Calculated properties

When CaCu2O3 [Pmmn, No. 59] (+1% (001) biaxial strain, out-of-plane dimension fixed) is calculated with r²SCAN, the mean density of states in a window of roughly ±0.4 eV centred on E_F is 0.284 states/eV per atom, the strain energy is 1.924 meV per atom and the mean in-plane stress σ_∥ (positive = tensile) is 2.452 GPa.
We ran r²SCAN on Mo2NiCo [P4/mmm, No. 123] (constrained to the Mo2RhCo lattice) and found that its total magnetic moment per atom is 0.2 μB/atom.
We ran PBEsol+SOC on Fe4IrCoGe2 [P-4m2, No. 115] and found that its mean density of states in a window of roughly ±0.2 eV centred on E_F is 0.511 states/eV per atom, its maximum local spin moment is 2.684 μ_B and its largest magnitude of the atomic orbital moment μ_L is 0.065 μ_B.
When LaRhNiSnSb [P4/nmm] is calculated with PBEsol+SOC, the mean density of states in a window of roughly ±0.2 eV centred on E_F is 0.624 states/eV per atom.
We ran PET-OMAD-S (machine-learned potential) on PbSi3CGe3 [P3m1, No. 156] (remark: without LO-TO splitting) and found that its highest phonon wavenumber at q = 0 (without LO–TO splitting) is 711 cm^-1.
We ran r²SCAN on HfAg3 [Pm-3m, No. 221] and found that its formation energy per atom is 0.3 eV/atom.
When MoGeO4 [I4_1md, No. 109] is calculated with PBEsol+DMFT, the calculated bandgap energy is 0.0 eV.
When Zr2Ti2Hg [Cmmm, No. 65] is calculated with HSE, the formation energy per atom is 0.0 eV/atom.
When Ge2H4O2SSe [Pc, No. 7] (external pressure of 4 GPa) is calculated with r2SCAN+D3(BJ)-ATM, the calculated bandgap energy is 2.6 eV.
When LiMnAu4Zn2 [P4/mmm, No. 123] is calculated with GGA-PBEsol (remark: not the ground state), the mean density of states in a window of roughly ±0.2 eV centred on E_F is 0.342 states/eV per atom, the spin polarization ratio near the Fermi energy is -16.22 % and the maximum local spin moment is 3.750 μ_B.
When CuS [P3m1] is calculated with GGA-PBEsol, the mean density of states in a window of roughly ±0.4 eV centred on E_F is 0.766 states/eV per atom.
We ran GGA-PBEsol on InAl3N2As2 [Cmm2, No. 35] and found that its formation energy per atom is -0.5 eV/atom.
We ran rev-vdW-DF2 on Ga5Al3Se7S [P3m1, No. 156] (under +4.5% shear between [11-20] and [0001]) and found that its electron effective mass m* is 0.20 m0.
Experiment gives SrRuO3 (orthorhombic distorted perovskite (GdFeO3 type), Pnma) at ambient pressure a saturation moment per atom of 0.28 μB (high-field magnetization). We ran r²SCAN on tetragonal perovskite SrRuO3 [I4/mcm, No. 140] (external pressure of 3 GPa) and found that its total magnetic moment per atom is 0.4 μB/atom.
We ran optB88-vdW on monoclinic NiCo2Se4 (remark: doubtful: it includes the strain energy of another functional's geometry) and found that its formation energy per atom is -0.2 eV/atom.
We ran r2SCAN+D3(BJ) on C4H9NO4Se [Pc, No. 7] (external pressure of 1 GPa) and found that its cell volume per atom is 9 Å³ per atom.
We ran GGA-PBEsol on U3O8 [Cmmm] (+2.25% biaxial strain in the (010) plane) and found that its distance from uranium to the furthest atom in its first coordination sphere is 2.322 angstrom and its strain perpendicular to the (010) plane is -1.182 %.
We ran r²SCAN on V3Cr4 [R-3] (-0.5% uniaxial strain along [0001]) and found that its mean transverse normal strain is 0.206 %.
When ThCr2Si2-type NpCo2Si2 is calculated with rMS-RPBEl (remark: not the ground state), the total magnetic moment per atom is 0.7 μB/atom.
We ran HSE on LaMnGe [Pmmn, No. 59] (uudd state) (remark: doubtful: it includes the strain energy of another functional's geometry) and found that its energy relative to the solution from a ferromagnetic initial guess is -124.4 meV per Mn atom.
When Cd4SnSe5 [R-3m, No. 166] is calculated with TPSS, the mean density of states in a window of roughly ±0.2 eV centred on E_F is 0.112 states/eV per atom.
When TaW2S6 [Cm, No. 8] (-0.8% uniaxial strain parallel to [010]) is calculated with r2SCAN+D3(BJ), the calculated bandgap energy is 0.0 eV.
In the lab, AgSbS2 (C2/c) shows a volume of 23.17 Å³/atom (diffraction). When AgSbS2 [Pma2] is calculated with rev-vdW-DF2, the cell volume per atom is 22 Å³ per atom.
When Ni3Tl2Se2 [R-3m, No. 166] is calculated with GGA-PBEsol, the mean density of states in a window of roughly ±0.2 eV centred on E_F is 0.664 states/eV per atom.